Computed values

TaSn3S6Se2 in Pm, sheet, 2 layers by r2SCAN -> electronic DOS in a window of about ±0.2 eV centered on the Fermi energy 0.144 states/eV per atom
RuPtCoAl3 in P4mm by WC -> net magnetic moment μ 0.04 μB per atom
BaIrGeO6 in P312, no. 149, (11-20) face, film thickness 5.1 Å by r2SCAN (remark: not the ground state; doubtful: differences from other cells or methods may come from unequal k-meshes, smearings or other settings) -> largest single-site spin moment (m_max) 0.346 μ_B
Pb4SnSSe4 in R3m, no. 160 by HSE06 -> calculated lowest direct bandgap 0.539 eV
MnTiVSe4 in P1, no. 1, tin substitutional on titanium (Sn_{Ti}), 1 out of 4 by PBEsol (remark: doubtful: it relaxed to a cell whose proportions differ from the given one's by over 8%) -> electronic DOS in a window of about ±0.4 eV centered on the Fermi energy 0.501 states/eV per atom, net spin magnetization integrated over the cell 0.045 μ_B, largest single-site spin moment (m_max) 3.880 μ_B
Sr2AsI, (11-20) film, slab thickness of about 9 Å, indexed in the ordered cell, As atoms nearest the surface replaced with P by r2SCAN -> E_vac − E_CBM 1.85 eV
potassium niobium oxide in Amm2, no. 38, arsenic substitutional on oxygen (As_{O}) (6-fold site), 1 out of 18 by WC -> net spin magnetization integrated over the cell 1 μ_B, largest single-site spin moment (m_max) 0.699 μ_B
ordered Sn0.25Ge0.75 in Cmcm, no. 63, (001) face, 8.3 Å film with H-terminated surfaces by optB88-vdW -> surface energy referenced to the bulk and molecular H2 0.384 J/m^2
MgBe2P2 in P-3m1, no. 164, (11-20) face, film thickness 5.4 Å by HSEsol -> calculated lowest direct bandgap 1.562 eV
Ba2SrIn in P4mm, no. 99, calcium substitutional on barium (Ca_{Ba}) (12-fold site), 1 out of 16 by PBEsol -> substitution energy E_sub 0.02 eV
Ga4Al3AsSb6 in P1, neutral Ga vacancy (site 4 of 4), 42-atom cell by OFR2 (remark: doubtful: the moment doesn't fit the electron count, so bands are partly filled on this k-mesh) -> calculated E_gap (HOMO-LUMO) 0.000 eV
Ga5Al3P6As2 in Cm, no. 8, zinc substitutional on aluminum (Zn_{Al}) (next to 3 As and 1 P), 1 out of 6 by MACE-MPA-0 (machine-learned potential) -> substitution energy E_sub 0.74 eV
CaMgAu2 in P4/mmm, no. 123 by r2SCAN+SOC -> electronic DOS in a window of about ±0.4 eV centered on the Fermi energy 0.374 states/eV per atom
Ni2Cu3Al3 in P-62m, (10-10) surface, 5.6 Å film by HSEsol -> electron work function 4.53 eV
MgZnS2 in P3m1 by MACE-MPA-0 (machine-learned potential) -> average volume per atom 21.7 Å3/atom
Pb4SnS5 in I4/m, no. 87, (110) face, film thickness 6.6 Å by r2SCAN -> calculated energy band gap 1.12 eV; vs expt.: bulk Pb0.8Sn0.2S (alloy, Pnma): band gap 1.22 eV (295 K, diffuse reflectance)